{"compound": "BaBi6O", "space_group": "P-3m1, No. 164", "method": "r²SCAN", "calculated band gap Eg [eV]": 0.00}
{"compound": "Al2SnO5", "space_group": "Pbam, No. 55", "method": "HSE06", "calculated band gap Eg [eV]": 3.66}
{"compound": "CuB6Se2", "space_group": "Aea2, No. 41", "method": "r²SCAN", "calculated band gap Eg [eV]": 0.85}
{"compound": "Na4CdP2", "space_group": "Pmn2_1, No. 31", "method": "G0W0 with spin-orbit coupling", "calculated band gap Eg [eV]": 0.92}
{"compound": "strontium metaplumbate", "space_group": "R-3, No. 148", "method": "HSE06", "calculated band gap Eg [eV]": 2.86, "observed": "SrPbO3 (Pnma): band gap = 1.76 eV (optical)"}
{"compound": "LiInGaAsS2", "space_group": "Imm2, No. 44", "method": "TASK", "calculated band gap Eg [eV]": 1.82}
{"compound": "PbHf3O8", "space_group": "P-4m2, No. 115", "method": "HSE06", "calculated band gap Eg [eV]": 3.08}
{"compound": "YAlO", "space_group": "P4/nmm, No. 129", "method": "r²SCAN", "calculated band gap Eg [eV]": 0.00}
{"compound": "NaLi2Ga9Sn3P12", "space_group": "P3m1, No. 156", "method": "HSE06", "calculated band gap Eg [eV]": 0.98}
{"compound": "Bi2S5", "space_group": "Ama2", "method": "HSE06", "calculated band gap Eg [eV]": 1.03}
{"compound": "GaGeAsSe", "space_group": "R3m", "method": "r2SCAN+rVV10", "calculated band gap Eg [eV]": 0.77}
{"compound": "Ag3NOF8", "space_group": "P4/n, No. 85", "method": "HSE06", "calculated band gap Eg [eV]": 1.39}
{"compound": "Ag2SiTe2Se", "space_group": "Cmc2_1, No. 36", "method": "r2SCAN+rVV10", "calculated band gap Eg [eV]": 0.66}
{"compound": "CaMgAu4", "space_group": "F-43m, No. 216", "method": "r²SCAN", "calculated band gap Eg [eV]": 0.00}
{"compound": "GaSnSbO6", "space_group": "P4_2nm, No. 102", "method": "HSE06", "calculated band gap Eg [eV]": 3.03}
{"compound": "Sn4GeSbI", "space_group": "Fdd2, No. 43", "method": "r2SCANh", "calculated band gap Eg [eV]": 0.61}
{"compound": "Bi6Mo2TeO18", "space_group": "P1, No. 1", "method": "HSE06", "calculated band gap Eg [eV]": 2.81}
{"compound": "BaAu2SiSe4", "space_group": "I222, No. 23", "method": "HSE06", "calculated band gap Eg [eV]": 1.36}
{"compound": "GeB2O5", "space_group": "P2_1, No. 4", "method": "HSE06", "calculated band gap Eg [eV]": 5.90}
{"compound": "Li2LuYFe2H12", "space_group": "I-42d, No. 122", "method": "HSE06", "calculated band gap Eg [eV]": 3.99}
{"compound": "akimotoite (magnesium metasilicate)", "space_group": "R-3, No. 148", "method": "DD-r2SCANH", "calculated band gap Eg [eV]": 10.26, "observed": "MgSiO3 (enstatite, Pbca): band gap = 8.8 eV (300 K, normal-incidence specular reflectance)"}
{"compound": "ordered In0.75Ga0.25S", "space_group": "Pm, No. 6", "system": "start: r²SCAN", "method": "GW (G0W0@r2SCAN)", "calculated band gap Eg [eV]": 2.30}
{"compound": "Pt2Ga2O7", "space_group": "P2/m", "method": "HSE06", "calculated band gap Eg [eV]": 2.40}
{"compound": "thallous tungstate", "space_group": "Pnma, No. 62", "method": "r²SCAN", "calculated band gap Eg [eV]": 3.79}